DFT-LDA predicts that orthorhombic Cd5 S3 Te2 (100) (space group Imm2) (4.3 Å thick) has a computed smallest valence-to-conduction band gap at the same k-point of 2.111 eV.
DFT (PBEsol) gives a neutral gallium vacancy in triclinic Al1 Ga1 Hg1 S3 Se1 (space group P1) (supercell size: 35 atoms) a net spin magnetisation per cell of 1 μB and a maximum local spin moment of 0.322 μB.
r2SCAN meta-GGA gives a neutral bromine vacancy in trigonal Br6 K1 Na1 Te1 (space group P312) (supercell size: 27 atoms) a net spin magnetisation per cell of 1 μB and a maximum local spin moment of 0.399 μB.
r2SCAN meta-GGA predicts that trigonal Pt7 Rh4 Ru1 (space group P$\bar{3}$m1) has a cell parameter a of 2.746 Å and a lattice constant c of 26.88 Å.
r2SCAN meta-GGA predicts that an iron-for-iridium substitution (next to 6 Al, 4 Ir, 2 Ru and 2 Ti) in orthorhombic Al4 Ir3 Ru3 Ti2 (space group Imm2) (sublattice concentration 1/6) has a DOS within ~0.4 eV of E$_{F}$ of 0.349 states/eV per atom.
HSE06 hybrid DFT gives the (100) surface of CoCu3Al5 (space group I-4m2) (8.0 Å film) (remark: doubtful: it includes the strain energy of another functional's geometry) a surface energy per unit area of 0.76 J/m^2.
rVV10 gives tetragonal Cu1 Fe1 O1 (space group P4/nmm) (remark: not the ground state) a DOS within ~0.2 eV of E$_{F}$ of 0.741 states/eV per atom, a spin polarization P close to the Fermi level of -53.74 %, a polycrystalline shear modulus in the Voigt-Reuss-Hill approximation of 29.43 GPa, an E$_{VRH}$ of 80.21 GPa, a c$_{11}$ of 158.7 GPa and a c$_{12}$ of 66.20 GPa.
r2SCAN meta-GGA predicts that pyrite-type lithium superoxide (001) (9.6 Å thick) (remark: doubtful) has a computed smallest valence-to-conduction band gap at the same k-point of 0.432 eV.
r2SCAN+rVV10 predicts that hexagonal In3 Mg3 Ni1 Rh2 (10$\bar{1}$0) (space group P$\bar{6}$2m) (6.5 Å thick) has a computed E$_{gap}$ of 0.00 eV.
TASK gives L10 CoPt (space group P4/mmm) a DOS within ~0.4 eV of E$_{F}$ of 0.892 states/eV per atom, a spin polarization P close to the Fermi level of -71.86 % and a maximum local spin moment of 2.242 μB. In the lab, it shows an ordered moment of 1.7 μB (for Co, on a powder).
r2SCAN meta-GGA gives a neutral aluminum vacancy (next to 4 Ag and 8 Al) in monoclinic Ag6 Al5 (space group Cm) (supercell size: 33 atoms) a DOS within ~0.4 eV of E$_{F}$ of 0.292 states/eV per atom.
MACE-MPA-0+D3(BJ) (machine-learned potential) gives a neutral aluminum vacancy in monoclinic Al1 Ge1 La1 O5 (space group C2/c) (48 atoms per supercell, pure elements as reference) a formation enthalpy of 10.87 eV.
MACE-MPA-0 (machine-learned potential) gives monoclinic Ni1 O4 Rb4 (space group C2/m) a polycrystalline shear modulus in the Voigt-Reuss-Hill approximation of 14.24 GPa, an E$_{VRH}$ of 35.71 GPa, a polycrystalline Poisson's ratio ν (Hill average) of 0.254, a v$_{L}$ (polycrystal) of 3.361 km s⁻¹, an aggregate shear-wave velocity V$_{S}$ of 1.930 km s⁻¹ and an elastic Debye temperature θ$_{D}$ of 226.3 K.
DFT (PBEsol) gives a neutral Rb vacancy (site 1 of 3) in CsRb3Cd2Sn2 (space group Pm) (32-atom cell) (remark: doubtful: the moment doesn't fit the electron count, so bands are partly filled on this k-mesh) a net spin magnetisation per cell of 0.741 μB and a maximum local spin moment of 0.062 μB.
MS2 predicts that monoclinic Al1 Cu1 Se1 Te1 (space group Cc) has a hole effective mass m$_{h}$* harmonically averaged over directions of 0.358 m₀.
DFT-LDA gives hexagonal zirconium monoxide (10$\bar{1}$1) (space group P$\bar{6}$2m) (10.4 Å thick) (remark: doubtful: it includes the strain energy of another functional's geometry) a surface energy per unit area of 1.94 J/m^2.